| crystal | space group | case | measured | functional | remark | result |
|---|---|---|---|---|---|---|
| PtCu2 | P-3m1 | - | - | GGA-PBEsol | - | resistivity times mean free path, ρλ (in the basal plane) 7.214 10⁻¹⁶ Ω m²; resistivity times mean free path, ρλ (along c) 10.64 10⁻¹⁶ Ω m² |
| antiperovskite Sc$_3$InC | - | - | - | DFT-LDA | doubtful: the average over energy may be far from the value at the Fermi level itself, and can even change the other way | density of states within about 0.4 eV of the Fermi level 0.349 states/eV per atom |
| CdTe | - | +2% biaxial strain in the (001) plane | unstrained CdTe (F-43m): highest zone-centre phonon = 141 cm⁻¹ (Raman scattering) | PET-MAD-S 1.6 (machine-learned potential) | without LO-TO splitting | highest zone-center phonon frequency 133 cm⁻¹ |
| delta-HfN | - | - | bulk modulus = 306 GPa (rock salt) | PET-OMAD-S (machine-learned potential) | - | bulk modulus 264 GPa |
| TiTaAl$_2$ | I4/mmm, #139 | - | - | PET-OMAD-S (machine-learned potential) | - | bulk modulus 130 GPa |
| RuAl | Pm$\bar{3}$m, #221 | on the lattice of NiAl | unstrained RuAl (Pm-3m): bulk modulus = 208 GPa | GGA-PBEsol | - | bulk modulus 359 GPa |
| TaP2 | C2/m | - | - | PET-OMAD-S (machine-learned potential) | - | shear modulus (Hill average) 101.4 GPa; Young's modulus (Hill average) 251.5 GPa; Poisson's ratio (Hill average) 0.240; longitudinal speed of sound in a polycrystal 5.857 km/s; transverse speed of sound in a polycrystal 3.427 km/s; elastic Debye temperature 453.1 K |
| B1 LiCl | - | at 5 GPa | LiCl (Fm-3m) at ambient pressure: volume = 17.00 Å³/atom (diffraction) | GGA-PBEsol | - | volume 14 Å³ per atom |
| rutile GeO$_2$ | P4$_2$/mnm, #136 | +3% biaxial strain in the (100) plane | unstrained GeO2 (tetragonal, P42/mnm): shear modulus = 150 GPa, Young's modulus = 378 GPa, Poisson's ratio = 0.26 (isotropic average) | GGA-PBEsol | - | shear modulus (Hill average) 125.6 GPa; Young's modulus (Hill average) 311.5 GPa; energy relative to the unstrained cell 20.08 meV/atom; mean in-plane stress, positive in tension 11.33 GPa; Poisson's ratio (Hill average) 0.241 |
| NaZnP | P4/nmm, #129 | - | - | GGA-PBEsol | - | volume 18 Å³ per atom |
| CaMg$_2$Sb$_2$ | C2/m, #12 | - | CaMg2Sb2 (P-3m1): volume = 28.51 Å³/atom (diffraction) | revTPSS | - | volume 28 Å³ per atom |
| Li$_2$AgPb | F$\bar{4}$3m, #216 | - | - | GGA-PBEsol | without LO-TO splitting | highest zone-center phonon frequency 317 cm⁻¹ |
| NaNGeO | R3m, #160 | - | - | revPBE | - | calculated smallest direct gap 0.882 eV |
| luzonite-type Ga$_{0.75}$Al$_{0.25}$As | - | - | - | GGA-PBEsol | without LO-TO splitting | highest zone-center phonon frequency 355 cm⁻¹ |
| AgCu2Al | P-6m2 | on the lattice of AgCu2Sn | - | GGA-PBEsol | doubtful | mean Fermi velocity 9.329 10⁵ m/s |
| ordered Sn$_{0.5}$Si$_{0.5}$O$_2$ | I$\bar{4}$, #82 | on the lattice of GeSiO4 | - | r2SCAN meta-GGA | - | mean electron effective mass 0.53 electron masses |